BaHfBi2 (space group R-3m), +1% biaxial strain in the (0001) plane; r2SCAN; strain normal to the (0001) plane -0.911 %
GaTe (space group R-3m); LDA; lowest optical phonon at the zone centre (negative if imaginary) 46.03 cm⁻¹
P2 S1 (space group P2_1/m, No. 11); HSE06+D3(BJ); calculated smallest direct gap 1.056 eV
Al1 C1 Nb2 (space group Cm, No. 8); r2SCAN; volume 15 Å³ per atom
As4 Cd1 Ge2 Mg1 (space group I-4, No. 82), at 2 gigapascals; HSE06; lowest optical phonon at the zone centre (negative if imaginary) 56.25 cm⁻¹
Na3LiB2F10 (space group C2/m); r2SCAN+D3(BJ) (remark: doubtful: it includes the strain energy of another functional's geometry); energy of mixing from Li2BF5 and Na2BF5 in the I41/amd structure -1.313 meV/atom
Ni1 Sn4 (space group I4/mmm, No. 139), (001)-plane biaxial strain: -1.2%; optB88-vdW; calculated band gap 0.0 eV
Ba1 La4 O9 Sr2 (space group R3, No. 146); PBEsol; shear modulus (Hill average) 29.29 GPa; Young's modulus (Hill average) 79.79 GPa; elastic constant C11 149.7 GPa; elastic constant C12 83.80 GPa; elastic constant C13 60.07 GPa; elastic constant C33 160.2 GPa
Ag1 Ga1 Ge1 Se4 (space group I-4, No. 82), same cell size and shape as AgGaSiSe4; HSE06; calculated band gap 2.3 eV [experiment: unstrained Ag0.5Ga0.5Ge0.5Se2 (alloy, I-42d): band gap 1.85 eV (optical absorption)]
CuAu-ordered GaAlN2, at 7.5 gigapascals; r2SCAN; lattice constant a 3.106 Å; lattice constant c 4.371 Å; density 4.912 g/cm³; mean distance to the nearest neighbour 1.885 Å; shortest distance from N to its first shell of neighbours 1.870 Å; longest distance from N to its first shell of neighbours 1.929 Å
Cd7 Se5 Te2 (space group R3m, No. 160); TASK; calculated band gap 1.4 eV
L12 Pt3Al, under uniaxial strain of -1.5% in the [111] direction; HSE06; calculated band gap 0.0 eV